With PBEsol, we obtain for PtCuGaZn (F$\bar{4}$3m, No. 216) an energy of formation of -0.35 eV per atom.
Calculations on MgGa$_{2}$SSe$_{3}$ (P1, No. 1) (under uniaxial strain of +1% in the [001] direction) with PBEsol yield a theoretical band gap of 1.96 eV.
With MACE-MPA-0 (machine-learned potential), we obtain for M-fergusonite LuNbO$_{4}$ ((001) plane strained biaxially by +3%) an energy relative to the unstrained cell of 10.85 meV/atom and a mean in-plane stress, positive in tension of 3.576 GPa.
Calculations on V$_{2}$Mn$_{3}$CoSn$_{2}$ (R3m, No. 160) with r2SCAN (remark: doubtful: the average over energy may be far from the value at the Fermi level itself, and can even change the other way) yield a density of states within about 0.2 eV of the Fermi level of 0.221 states/eV per atom.
With r2SCAN, we obtain for Al$_{2}$B$_{5}$N$_{4}$As$_{3}$ (Imm2, No. 44) a volume of 12.2 Å³ per atom.
With evGW@r2SCAN, we obtain for C$_{7}$H$_{8}$N$_{4}$S (P2$_{1}$, No. 4) a theoretical smallest direct gap of 5.782 eV.
With PBEsol, we obtain for Mg$_{3}$Al$_{2}$O$_{6}$ (R3m, No. 160) a hole mass (harmonic mean over directions) of 3.013 m_e, a shear modulus (Hill average) of 54.27 GPa, a Young's modulus (Hill average) of 146.2 GPa, an elastic constant C11 of 237.3 GPa and an elastic constant C12 of 147.6 GPa.
With r2SCAN, we obtain for CdSn$_{3}$Se$_{4}$ (R$\bar{3}$m, No. 166) (R3m atomic arrangement with 25% mixed pairs) an energy relative to the R-3m order of 0.347 meV/atom.
Calculations on CdZrN$_{2}$ (P3m1, No. 156) (lattice fixed to that of ZnZrN$_{2}$) with HSE06 yield a mean electron mass of 0.43 electron masses.
With vdW-DF-C09, we obtain for ordered Cd$_{0.25}$Zn$_{0.5}$Hg$_{0.25}$Se$_{0.75}$Te$_{0.25}$ (Cc, No. 9) a theoretical band gap of 0.26 eV.
With r2SCAN, we obtain for Cu$_{2}$SnAs$_{2}$ (I$\bar{4}$2d, No. 122) a density of 6.395 g/cm³, a mean distance to the nearest neighbour of 2.442 Å, a lattice constant a of 7.023 Å, a lattice constant c of 8.332 Å and a mean distance from the Sn site to its 4 nearest neighbours of 2.629 Å.
With TPSS, we obtain for defect chalcopyrite MnGa$_{2}$Se$_{4}$ a volume of 25.4 Å³ per atom. When it is measured, the volume is 24.76 Å³/atom (diffraction).